DFT results

Compound  Space group  Case  observed  Functional  Remark  Static k value
Sc2S3  R-3c  +0.8% biaxial strain in the (11-20) plane  -  DFT (r2SCAN)  -  21.2
Sr3Ca3GeO8  C2/m  +3% biaxial strain in the (001) plane, other dimensions held  -  DFT-PBEsol  -  23.8
lithium tantalate (LiTaO₃)  #12  -  LiTaO3 (R3c): static permittivity 41  DFT (r2SCAN)  -  35.9
orthorhombic barium disilicide  #62  -1.6% biaxial strain parallel to (010)  -  DFT-PBEsol  doubtful  20.9
Mg2C  Fm-3m  +1.5% biaxial strain in the (001) plane  -  DFT (r2SCAN)  -  16.2
B1 Li1 Se2  #122  under 3 GPa  -  r2SCAN+D3(BJ)  -  7.6
Ba1 Sc2 Se6 Sr1  #8  -  -  DFT (r2SCAN)  -  15.1
S3 Se2 Te1 Zn6  #157  -  -  DFT-PBEsol  doubtful  9.9
Al2 K1 Rb1 S4  #6  -  -  DFT-PBEsol  -  9.3
Ag2B2SeS3  P1  -  -  DFT (r2SCAN)  -  9.5
O12 Sb6 W1  #148  -  -  DFT-PBEsol  -  23.9
Cl3 F1 N4 Th4  #8  -  -  DFT-PBEsol  -  11.9
calcium fluoride (CaF₂)  #225  +2.25% shear, axes [110] and [001]  unstrained CaF2 (Fm-3m): static permittivity 6.8 (at 100 kHz)  DFT-PBEsol  -  8.1
B1 zinc oxide  -  -1% [111] uniaxial strain  unstrained ZnO (wurtzite, P63mc): static permittivity 8.5 (averaged)  PBEsol+D4  -  24.5
Ba2 Br2 C1 N2  #12  -  -  DFT-PBEsol  -  8.2
Br1 Cl2 F4 I1 K4  #38  -  -  DFT-PBEsol  -  8.1
Ba1 Mg1 O1 S1  #186  keeping the BaCdOS lattice  -  r2SCAN+D3(BJ)-ATM  -  9.9
Ge1 H6 K2 O6  #148  keeping the K₂H₆PbO₆ lattice  -  DFT-PBEsol  doubtful: it relaxed to a cell whose proportions differ from the given one's by over 8%  8.5
Cd1 F4 Rb2  #139  +1.6% biaxial strain parallel to (001)  -  DFT (r2SCAN)  -  13.8
Mg4SeTe3  R3m  on the lattice of Mg4STe3  -  DFT (r2SCAN)  -  7.1
Bi2ScAlO6  R3  +1.5% biaxial strain in the (0001) plane  -  DFT-PBEsol  doubtful: two programs disagree under PBEsol  49.5
Mo1 N3 Sc1  #26  -  -  DFT-PBEsol  doubtful  37.8
C6 Ge1 Si5  #146  -  -  DFT-PBEsol  -  10.8
Cl1 I1 O2 Pb1 Sr1 Zn1  #8  -  -  DFT-PBEsol  -  15.2
Ruddlesden-Popper strontium orthotitanate  -  +3.6% shear, axes [110] and [001]  unstrained Sr2TiO4 (tetragonal Ruddlesden-Popper n=1, I4/mmm): static permittivity 39.41 (ceramic, Hakki-Coleman dielectric resonator)  DFT (r2SCAN)  -  59.4
Al4AsP3  P3m1  -  -  DFT (LDA)  -  10.9
zinc tantalate (ZnTa₂O₆)  #136  -3% [001] uniaxial strain  unstrained ZnTa2O6 (Pbcn): static permittivity 38 (ceramic, 298 K)  DFT (r2SCAN)  -  36.0
ordered Ga₀.₄Sc₀.₆N  #12  -  -  DFT-PBEsol  -  74.6
cadmium metaborate (CdB₂O₄)  #66  -1.6% [100] uniaxial strain  -  DFT (r2SCAN)  -  10.2
aluminum arsenide (AlAs)  -  -1.5% [110] uniaxial strain  unstrained AlAs (zincblende, F-43m): static permittivity 10.1 (298 K)  DFT-PBEsol  -  11.5
As1 Bi3 Pd4 Zr3  #23  -  -  DFT-PBEsol  doubtful  25.2
Mg2 O5 W1  #63  -  -  DFT-PBEsol  -  36.2